Simulation summary

NiRu4Al5 (space group P4/m)
functional: r²SCAN
volume: 13 Å³/atom

ZnCd2HgBaTe5 (space group P2_12_12_1)
functional: r2SCAN+rVV10
volume: 34 Å³/atom

BeRb2SiTe2Se2 (space group Cc)
functional: r2SCAN+rVV10
volume: 31 Å³/atom

La2TeO6 (space group P321)
functional: r2SCANh
volume: 15 Å³/atom

Ga4Ni2Co3Ge2 (space group Immm)
functional: r²SCAN
volume: 13 Å³/atom

W11TaTi8N20 (space group Pm)
functional: r²SCAN
volume: 10 Å³/atom

In3AsSe3 (space group Pmm2)
functional: r2SCAN+rVV10
volume: 29 Å³/atom

TlSmMo2O8 (space group Pbcn)
functional: r2SCAN+rVV10
volume: 16 Å³/atom

Cu2PtAl (space group I-4m2)
functional: r2SCAN+rVV10
volume: 13 Å³/atom

Hf3Au2B4 (space group P-3m1)
functional: r²SCAN
volume: 13 Å³/atom

Al2In12MnMgLiAs16 (space group Fmm2)
functional: r2SCAN+rVV10
volume: 26 Å³/atom

Cd2HgK2Te4 (space group C2/c)
functional: r2SCAN+rVV10
volume: 35 Å³/atom

AgHg2 (space group P63/mmc)
functional: r2SCAN+rVV10
volume: 21 Å³/atom

Mn3Zr2Ge (space group P6_3/mmc)
functional: r²SCAN
volume: 17 Å³/atom

Ta6Nb2C5As4 (space group P2/m)
functional: r²SCAN
volume: 14 Å³/atom

Y2Ba3O5Cl2 (space group I4/mmm)
functional: r²SCAN
volume: 20 Å³/atom

Ir6Ba4O19 (space group I23)
functional: r2SCAN+rVV10
volume: 14 Å³/atom

ScGeBi (space group Cmcm)
functional: r²SCAN
volume: 25 Å³/atom

Sr3GeO (space group Pnma)
functional: r2SCAN+rVV10
volume: 25 Å³/atom
experimental value: volume 25.73 Å³/atom (diffraction)

CdTa2F12 (space group P-1)
functional: r2SCAN+rVV10
volume: 14 Å³/atom

Sc5Pt2Cu3Sn3Sb2 (space group C2)
functional: r²SCAN
volume: 21 Å³/atom

Sr11P6O2 (space group Ibam)
functional: r²SCAN
volume: 28 Å³/atom

NbTe2 (space group Cc)
functional: r2SCAN+D4
volume: 28 Å³/atom
experimental value: NbTe2 (C2/m): volume 26.20 Å³/atom (diffraction)

Nb16NiBa7O48 (space group P1)
functional: r2SCANh
volume: 14 Å³/atom